Computed values

NdRhIn5 (P4/mmm) was studied in DFT-r2SCAN (remark: 4f moments left out), where its total magnetic moment per atom equals 0.0 μ_B/atom. monoclinic Gd2O3 was studied in DFT-r2SCAN, where its bulk elastic modulus equals 146 GPa. In the lab, Gd2O3 (C2/m) shows a bulk modulus of 147 GPa (powder, pressure-volume equation of state).